{"formula": "Pd (palladium)", "case": "at 5 GPa", "experimental value": "Pd (Fm-3m) at ambient pressure: volume 14.71 Å³/atom (diffraction)", "xc": "EAM (force field)", "average volume per atom [Å3/atom]": 14.4}
{"formula": "Mg2FeCl6", "sg": "Fm-3m", "xc": "r2SCAN meta-GGA", "average volume per atom [Å3/atom]": 21.9}
{"formula": "wurtzite indium antimonide", "experimental value": "InSb (F-43m): volume 33.85 Å³/atom (diffraction)", "xc": "DFT (PBEsol)", "average volume per atom [Å3/atom]": 34.6}
{"formula": "purple plague (AuAl₂)", "case": "at 10 GPa", "experimental value": "AuAl2 (Fm-3m) at ambient pressure: volume 18.00 Å³/atom (diffraction)", "xc": "DFT (PBEsol)", "average volume per atom [Å3/atom]": 16.8}